Calculated properties

HSE06 predicts that CN<sub>2</sub>Zn (R-3m, #166) has a calculated bandgap of 3.47 eV. As measured, CN2Zn (I-42d) has a band gap of 4.32 eV (indirect gap).
r²SCAN+rVV10 gives the MoNb(311) surface (Fd-3m, #227) (7.7 Å film) a calculated bandgap of 0.00 eV.
LDA predicts that an ultrathin sheet of MoSeTe<sub>3</sub>W (Pmn2<sub>1</sub>, #31) (1 layer) has a calculated bandgap of 1.11 eV.
PBEsol gives the (10-10) surface of Fe3Al2Ge (P63/mmc) (8.4 Å film) a calculated bandgap of 0.00 eV.
r²SCAN+D3(BJ)-ATM predicts that D019 Ir<sub>3</sub>W has a calculated bandgap of 0.00 eV.
HSE06 predicts that ilmenite NiTiO3 (R-3) has a calculated bandgap of 3.91 eV.
optB88-vdW predicts that the (100) surface of LaFeSi2 (Cmcm) (4.1 Å film) has a calculated bandgap of 0.00 eV.
HSE06 gives As<sub>7</sub>Ga<sub>3</sub>In<sub>5</sub>N (R3, #146) a calculated bandgap of 0.00 eV.